DFT results

When antifluorite disodium oxide is calculated with PET-OMAD-S (machine-learned potential), the volume is 14.2 Å³ per atom. When it is measured, the volume is 14.25 Å³/atom (diffraction).
When cubic mercuric telluride [F$\bar{4}$3m, no. 216] is calculated with PBEsol, the shear modulus (Hill average) is 14.29 GPa, the Young's modulus (Hill average) is 38.49 GPa, the energy relative to the P3221 structure is -40.69 meV/atom, the Poisson's ratio (Hill average) is 0.347, the longitudinal speed of sound in a polycrystal is 2.783 km/s and the transverse speed of sound in a polycrystal is 1.347 km/s. When it is measured, the shear modulus is 14.7 GPa, the Young's modulus is 39.4 GPa (290 K, Hill average from single-crystal stiffnesses), the Poisson's ratio is 0.35 (290 K, Hill average from single-crystal stiffnesses) and the longitudinal speed of sound is 2.76 km/s (298 K).
We ran revPBE+D3(BJ) on HgLu$_2$O$_4$ [I4/mmm, no. 139] and found that its density of states within about 0.2 eV of the Fermi level is 0.077 states/eV per atom.
When ordered Sn$_{0.25}$Ge$_{0.5}$Si$_{0.25}$O$_2$ [P3, no. 143] is calculated with MACE-MPA-0 (machine-learned potential), the formation energy is -1.98 eV per atom.
When Hf$_2$TiCN$_2$ [P3m1, no. 156] (+1% biaxial strain in the (11-20) plane, other dimensions held) is calculated with SevenNet-l3i5 (machine-learned potential), the energy relative to the unstrained cell is 3.693 meV/atom and the mean in-plane stress, positive in tension is 5.093 GPa.
When spinel ZnCr2S4 [Fd-3m] is calculated with PBE0, the calculated band gap is 2.38 eV.
When Mn$_3$GeO$_4$ [Cm, no. 8] is calculated with rev-vdW-DF2, the formation energy is -1.24 eV per atom.
We ran RPBE+D3 on epsilon-InSe [P-6m2] (-2.4% biaxial strain in the (0001) plane) and found that its volume is 29.4 Å³ per atom.
We ran r²SCANh on MgCd$_2$O$_3$ [P3m1, no. 156] and found that its calculated band gap is 1.38 eV.
We ran HSE06 on Cu$_2$CdSnO$_4$ [P$\bar{3}$m1, no. 164] (+1.5% biaxial strain in the (0001) plane) and found that its calculated band gap is 0.00 eV.
We ran PBE+D3(BJ) on HfSSe [P3m1] (+3% shear strain between [1-100] and [11-20]) and found that its mean distance to the nearest neighbour is 2.573 Å, its shortest distance from Se to its first shell of neighbours is 2.657 Å and its longest distance from Se to its first shell of neighbours is 2.685 Å.
When zinc-blende AlP [F-43m] (+0.8% biaxial strain in the (001) plane) is calculated with PBEsol+D3(BJ) (remark: without LO-TO splitting), the highest zone-center phonon is 444 cm⁻¹. Experimentally, unstrained AlP (sphalerite, F-43m) has a zone-centre TO phonon of 439 cm⁻¹ (298 K).